First-principles data

BiSb3Te6 in R-3m, #166 | r2SCAN+D4 | shear modulus of elasticity 18 GPa | elastic modulus 45 GPa [lab value: BiSb3Te6 (alloy, R-3m): shear modulus 20 GPa (ultrasonic pulse-echo), Young's modulus 52 GPa (ultrasonic pulse-echo)]